First-principles data

As2Sb2SeTe5 (Pm), sheet, 1 layer / HSE06 hybrid DFT / calculated smallest direct gap: 0.986 eV
anatase-type ZrO₂ / HSE06 hybrid DFT / calculated smallest direct gap: 5.767 eV; vs experimental value: ZrO2 (monoclinic, P21/c): smallest direct gap = 5.3 eV (electron energy loss spectroscopy)
Cs2Au2Br3Cl3 (Fmm2), (110) surface, 16.1 Å film / DFT-LDA (remark: doubtful: the k-mesh, or the interpolation on it, may be too coarse) / calculated smallest direct gap: 1.056 eV
zinc-blende GaN, (110) surface plane, 11.3-Å-thick slab / PBE0@PBE / calculated smallest direct gap: 3.288 eV; vs experimental value: bulk GaN (cubic, F-43m): band gap = 3.3 eV
cuprite Cu₂O, (111) surface plane, 7.2-Å-thick slab / r2SCAN meta-GGA / calculated smallest direct gap: 0.749 eV; vs experimental value: bulk Cu2O (cubic, Pn-3m): band gap = 2.17 eV (298 K)
InGaTe₂ (Pm), 2D sheet, 1-layer slab / HSE06 hybrid DFT / calculated smallest direct gap: 2.268 eV
beta-Si3N4 (P63/m), (0001) surface, 4.4 Å film / PBE0@PBE / calculated smallest direct gap: 3.496 eV; vs experimental value: bulk Si3N4 (cubic spinel, Fd-3m): band gap = 4.8 eV (powder, soft X-ray absorption and emission spectroscopy)
HfTiO₄ (I4̄m2), (100) surface plane, 5.8-Å-thick slab / HSEsol / calculated smallest direct gap: 4.373 eV
Al₅InN₆ (P31m), (101̄0) surface plane, 14.4-Å-thick slab / HSE06@PBE / calculated smallest direct gap: 3.656 eV
MnS₂ (P1̄), 2D sheet, 1-layer slab / PBE+D3(BJ) / calculated smallest direct gap: 0.811 eV
Na₃YCl₆ (R3̄), (112̄0) surface plane, 10.5-Å-thick slab / DFT (PBE) / calculated smallest direct gap: 4.305 eV
ZrTiO4 (Pmma), (100) surface, 7.8 Å film / LDA+U / calculated smallest direct gap: 3.332 eV; vs experimental value: bulk ZrTiO4 (alloy, Pbcn): band gap = 3.65 eV (diffuse reflectance at room temperature)
InGaAsSb (P3m1), (11-20) surface, 4.4 Å film / PW91 / calculated smallest direct gap: 1.521 eV
WMoS₄ (Pmmn) / DFT-LDA / calculated smallest direct gap: 1.526 eV; vs experimental value: WMoS4 (alloy, P63/mmc): smallest direct gap = 1.85 eV (photoluminescence)
α-cristobalite-like CO₂ / HSE03 / calculated smallest direct gap: 8.772 eV
GeSiO₄ (P2₁) / PBE0@PBE / calculated smallest direct gap: 6.498 eV